According to HSE06, the Ni-Pt compound NiPt (P2/m) (+3% uniaxial deformation along [001], cell otherwise fixed) has a total magnetic moment per atom of 0.70 μB/atom. Measurements on unstrained Ni0.5Pt0.5 (alloy, Fm-3m) find a saturation moment per atom of 0.22 μB (average moment per atom). At the SevenNet-l3i5 (machine-learned potential) level, Sr2SnS3 (C2/m) shows a formation energy per atom of -1.53 eV atom⁻¹. At the GW (G0W0@r2SCAN) level, Ba2SrZr2TiO9 (P-3m1) (using the Ba2SrZr2PbO9 cell parameters) shows a theoretical E_gap of 4.03 eV. At the MACE-MPA-0 (machine-learned potential) level, the Ta-Ir-Co compound TaIrCo2 (Amm2) (remark: without LO-TO splitting) shows a highest Γ-point phonon frequency of 240 cm^-1. At the rVV10 level, C2H7ClN4O5 (P21/c) shows a volume of 9.3 Å³/atom. According to DD-r2SCANH, Al5As4Sb (I-4) (under uniaxial strain of +1.5% in the [001] direction) has a theoretical minimum direct band gap of 2.453 eV. According to TM, CH4N2O (P4/nmm) has a theoretical minimum direct band gap of 4.782 eV. At the r2SCAN+rVV10 level, Pt8Cu (I4/mmm) (on the lattice of Rh8Cu) shows a DOS within ~0.2 eV of E_F of 0.955 states/eV per atom. At the HSE06@PBE level, ZrSnSe2S2 (P-4) shows a theoretical minimum direct band gap of 2.158 eV. At the r²SCAN level, Mn2Fe4SiGe (P4/mmm) (remark: doubtful: it relaxed to a cell whose proportions differ from the given one's by over 8%) shows a DOS within ~0.2 eV of E_F of 0.661 states/eV per atom, a degree of spin polarisation around E_F of -2.54 %, a Voigt–Reuss–Hill shear modulus of 68.62 GPa, a Young's modulus E in the Hill approximation of 179.7 GPa, an elastic stiffness coefficient c11 of 306.1 GPa and an elastic stiffness coefficient c12 of 4.62 GPa. According to HSEsol, CaCr2O5 (calcium chromium oxide) (P21/m) (using the SrCr2O5 cell parameters) has a total magnetic moment per atom of 0.00 μB/atom. According to r2SCAN+D3(BJ)-ATM, C5H4N2O2 (P21/m) (under uniaxial strain of -2% in the [010] direction) (remark: doubtful) has an effective mass of electrons of 3.07 m0. At the vdW-DF3-opt2 level, SrCuSF (P4/nmm) shows an effective mass of electrons of 0.32 m0. At the vdW-DF2 level, TiTa2VS8 (titanium tantalum vanadium sulfide) (P2/m) (remark: doubtful: it includes the strain energy of another functional's geometry) shows a formation energy per atom of -1.17 eV atom⁻¹. According to r²SCAN, Nb3B4 (niobium boride) (Immm) (biaxially strained by +2% in the (100) plane) has a distance from B to its farthest first-shell neighbor of 1.854 angstrom and a lattice strain perpendicular to the (100) planes of -1.013 %. According to r2SCAN-L, TiTa4Cr5 (P4/mmm) has a volume of 14.6 Å³/atom. According to LDA, the U-Fe-Ga compound UFeGa5 (P4/mmm) has a DOS within ~0.4 eV of E_F of 0.987 states/eV per atom and a largest on-site spin moment of 1.242 Bohr magnetons. At the WC level, K2Pd2CoS4 (potassium palladium cobalt sulfide) (Fmmm) (ferromagnetic configuration) shows a total magnetic moment per atom of 0.11 μB/atom. According to mBEEF, the Nb-Mo-Pt-Al compound NbMo4PtAl2 (Pm) has a volume of 15.2 Å³/atom. According to M06-SX, Cd2Pb4Se3S3 (P1) (on the lattice of Cd2Hg4Se3S3) has a theoretical E_gap of 1.91 eV. According to r²SCAN, LaSnO2Br (Fmm2) has an energy per atom referenced to the I4mm atomic arrangement of -1.819 meV/atom. At the MACE-MPA-0 (machine-learned potential) level, C4H4I2HgN2 (C2/c) (remark: doubtful: it includes the strain energy of another functional's geometry) shows a formation energy per atom of -0.07 eV atom⁻¹. At the PET-OMat-S (machine-learned potential) level, Pb4PSbBr2 (P2/m) shows a bulk modulus B_0 of 33 GPa. According to PBEsol+DMFT, the Co-Ni compound CoNi3 (P-6m2) (biaxially strained by +1.5% in the (0001) plane) has a maximum long-time d-shell magnetic moment in the paramagnetic phase of 1.075 Bohr magnetons, a largest unscreened (instantaneous) d-shell local moment of 1.708 Bohr magnetons and a mass enhancement m*/m of 2.450. According to LC-ωPBE, C5H9NSe3S (P1) has a theoretical minimum direct band gap of 7.576 eV. According to TASK, BaCaBiBr (barium calcium bismuth bromide) (R-3m) (remark: doubtful) has a direction-averaged hole mass m_h (harmonic mean) of 1.891 m0. At the MACE-MPA-0 (machine-learned potential) level, SrGaTaS5 (strontium gallium tantalum sulfide) (C2/c) shows a softest optical mode frequency at q = 0 (negative if unstable) of -46.08 cm^-1. At the vdW-DF level, GaAl5N5Sb (P3m1) shows a theoretical E_gap of 0.00 eV. According to LAK, TiMoN (I41md) (+2% uniaxial strain along [110], other dimensions held) has a DOS within ~0.2 eV of E_F of 0.738 states/eV per atom. At the MS-B86bl level, LaYCN2O2 (P3m1) (remark: doubtful: the cell isn't fully relaxed) shows an effective mass of electrons of 1.49 m0. At the GGA-PBEsol level, CaNiF5 (calcium nickel fluoride) (Immm) (remark: doubtful: it relaxed to a cell whose proportions differ from the given one's by over 8%) shows a theoretical E_gap of 0.15 eV. At the TASK level, C20H10N2 (P-1) (at 6 GPa) shows a theoretical E_gap of 0.77 eV.